First-principles data

tetragonal NiCu2Zn [#123] by DFT-r2SCAN => plasma frequency 6.0 eV, Fermi-surface rms of the electron group velocity 0.81 ×10⁶ m/s, N(EF) for both spins 0.24 per eV per atom, Eliashberg coupling constant λ 0.12, transport e-ph coupling strength (λtr) 0.13, phonon energy ħω where cumulative λtr(ω) reaches λtr/2 18 meV
TiAl3-type TaPd3 by PBEsol with spin–orbit coupling => plasma frequency along the a axis 4.6 eV, c-axis plasma frequency 3.9 eV
tetragonal Sr2Ca2Mg [#139] by DFT-r2SCAN => plasma frequency along the a axis 3.7 eV, c-axis plasma frequency 3.6 eV
4H-silver [#194] by DFT-r2SCAN => plasma frequency 9.2 eV, Fermi-surface rms of the electron group velocity 1.45 ×10⁶ m/s, N(EF) for both spins 0.27 per eV per atom, Eliashberg coupling constant λ 0.15, transport e-ph coupling strength (λtr) 0.14, phonon energy ħω where cumulative λtr(ω) reaches λtr/2 12 meV; vs experiment: Ag (Fm-3m): plasma energy 8.88 eV (Drude fit to reflectance), electron–phonon coupling constant 0.13 (recommended thermodynamic lambda)
HfGa2-type TiAl2 by DFT-r2SCAN => plasma frequency 3.4 eV, Fermi-surface rms of the electron group velocity 0.47 ×10⁶ m/s, logarithmic average phonon frequency ω_log 29 meV, λ-weighted rms phonon frequency √⟨ω²⟩ 32 meV, Eliashberg function moment 2∫ω α²F(ω) dω 170 meV², phonon energy ħω where cumulative λ(ω) reaches λ/2 29 meV
tetragonal Y5As4P [#87] by DFT-r2SCAN => plasma frequency 1.7 eV, Fermi-surface rms of the electron group velocity 0.61 ×10⁶ m/s, N(EF) for both spins 0.07 per eV per atom, Eliashberg coupling constant λ 0.10, transport e-ph coupling strength (λtr) 0.10, phonon energy ħω where cumulative λtr(ω) reaches λtr/2 23 meV
Ti5Si3C [P63/mcm] by DFT-r2SCAN => plasma frequency 3.2 eV, Fermi-surface rms of the electron group velocity 0.31 ×10⁶ m/s, N(EF) for both spins 0.55 per eV per atom, Eliashberg coupling constant λ 0.61, transport e-ph coupling strength (λtr) 0.58, phonon energy ħω where cumulative λtr(ω) reaches λtr/2 20 meV
AuCu3-type lanthanum tristannide by PBEsol with spin–orbit coupling => plasma frequency 6.6 eV, Fermi-surface rms of the electron group velocity 0.82 ×10⁶ m/s, N(EF) for both spins 0.66 per eV per atom, Eliashberg coupling constant λ 0.78, transport e-ph coupling strength (λtr) 0.78, phonon energy ħω where cumulative λtr(ω) reaches λtr/2 8.5 meV; vs experiment: electron–phonon coupling constant 0.8 (by McMillan's formula, experimental value quoted from Toxen et al.)
tetragonal BaPdSi3 [#107] by DFT-r2SCAN => plasma frequency 5.0 eV, Fermi-surface rms of the electron group velocity 0.74 ×10⁶ m/s, N(EF) for both spins 0.35 per eV per atom, Eliashberg coupling constant λ 0.59, transport e-ph coupling strength (λtr) 0.58, phonon energy ħω where cumulative λtr(ω) reaches λtr/2 20 meV
rhombohedral Y8C3OSe4 [#166] by DFT-r2SCAN => plasma frequency along the a axis 3.6 eV, c-axis plasma frequency 2.9 eV
tetragonal ErZn12 [#139] by DFT-r2SCAN => plasma frequency along the a axis 5.2 eV, c-axis plasma frequency 7.2 eV
skutterudite-type NiSb3 by PBEsol with spin–orbit coupling => plasma frequency 3.6 eV, Fermi-surface rms of the electron group velocity 0.44 ×10⁶ m/s, N(EF) for both spins 0.62 per eV per atom, Eliashberg coupling constant λ 0.44, transport e-ph coupling strength (λtr) 0.44, phonon energy ħω where cumulative λtr(ω) reaches λtr/2 12 meV
hexagonal Mg2In [#189] by DFT-r2SCAN => plasma frequency along the a axis 5.5 eV, c-axis plasma frequency 7.4 eV
cubic Lu4Ir7Ge6 [#229] by PBEsol with spin–orbit coupling => plasma frequency 2.5 eV, Fermi-surface rms of the electron group velocity 0.33 ×10⁶ m/s, logarithmic average phonon frequency ω_log 15 meV, λ-weighted rms phonon frequency √⟨ω²⟩ 18 meV, Eliashberg function moment 2∫ω α²F(ω) dω 80 meV², phonon energy ħω where cumulative λ(ω) reaches λ/2 16 meV
tetragonal Pt2PdIn [#123] by DFT-r2SCAN => plasma frequency along the a axis 5.1 eV, c-axis plasma frequency 4.6 eV
orthorhombic BaPd [#63] by DFT-r2SCAN => plasma frequency 1.6 eV, Fermi-surface rms of the electron group velocity 0.46 ×10⁶ m/s, N(EF) for both spins 0.14 per eV per atom, Eliashberg coupling constant λ 0.09, transport e-ph coupling strength (λtr) 0.09, phonon energy ħω where cumulative λtr(ω) reaches λtr/2 7.2 meV
tetragonal SrPd2SnSi [#129] by PBEsol with spin–orbit coupling => plasma frequency 4.7 eV, Fermi-surface rms of the electron group velocity 0.60 ×10⁶ m/s, logarithmic average phonon frequency ω_log 9.5 meV, λ-weighted rms phonon frequency √⟨ω²⟩ 14 meV, Eliashberg function moment 2∫ω α²F(ω) dω 120 meV², phonon energy ħω where cumulative λ(ω) reaches λ/2 9.0 meV
tetragonal Li2AgSn2 [#141] by DFT-r2SCAN => plasma frequency 4.5 eV, Fermi-surface rms of the electron group velocity 0.84 ×10⁶ m/s, N(EF) for both spins 0.23 per eV per atom, Eliashberg coupling constant λ 0.30, transport e-ph coupling strength (λtr) 0.29, phonon energy ħω where cumulative λtr(ω) reaches λtr/2 16 meV
tetragonal BaPtSn3 [#107] by DFT-r2SCAN => plasma frequency 4.3 eV, Fermi-surface rms of the electron group velocity 0.77 ×10⁶ m/s, N(EF) for both spins 0.32 per eV per atom, Eliashberg coupling constant λ 0.33, transport e-ph coupling strength (λtr) 0.32, phonon energy ħω where cumulative λtr(ω) reaches λtr/2 11 meV
BaNi2Si [Pmmn] by DFT-r2SCAN => plasma frequency 3.6 eV, Fermi-surface rms of the electron group velocity 0.50 ×10⁶ m/s, logarithmic average phonon frequency ω_log 15 meV, λ-weighted rms phonon frequency √⟨ω²⟩ 21 meV, Eliashberg function moment 2∫ω α²F(ω) dω 99 meV², phonon energy ħω where cumulative λ(ω) reaches λ/2 16 meV
hexagonal Re3N [#187] by PBEsol with spin–orbit coupling => plasma frequency 6.1 eV, Fermi-surface rms of the electron group velocity 0.62 ×10⁶ m/s, logarithmic average phonon frequency ω_log 25 meV, λ-weighted rms phonon frequency √⟨ω²⟩ 34 meV, Eliashberg function moment 2∫ω α²F(ω) dω 530 meV², phonon energy ħω where cumulative λ(ω) reaches λ/2 22 meV
orthorhombic Rh2Cu3Zn3 [#47] by DFT-r2SCAN => plasma frequency 5.3 eV, Fermi-surface rms of the electron group velocity 0.72 ×10⁶ m/s, logarithmic average phonon frequency ω_log 15 meV, λ-weighted rms phonon frequency √⟨ω²⟩ 17 meV, Eliashberg function moment 2∫ω α²F(ω) dω 50 meV², phonon energy ħω where cumulative λ(ω) reaches λ/2 15 meV
4H-gold [#194] by DFT-r2SCAN => plasma frequency along the a axis 9.1 eV, c-axis plasma frequency 8.8 eV; vs experiment: Au (Fm-3m): plasma energy 9.01 eV (unscreened Drude value), plasma energy 8.6 eV (Drude model)
hexagonal SrCo2Al9 [#191] by DFT-r2SCAN => plasma frequency 3.3 eV, Fermi-surface rms of the electron group velocity 0.75 ×10⁶ m/s, N(EF) for both spins 0.13 per eV per atom, Eliashberg coupling constant λ 0.12, transport e-ph coupling strength (λtr) 0.13, phonon energy ħω where cumulative λtr(ω) reaches λtr/2 28 meV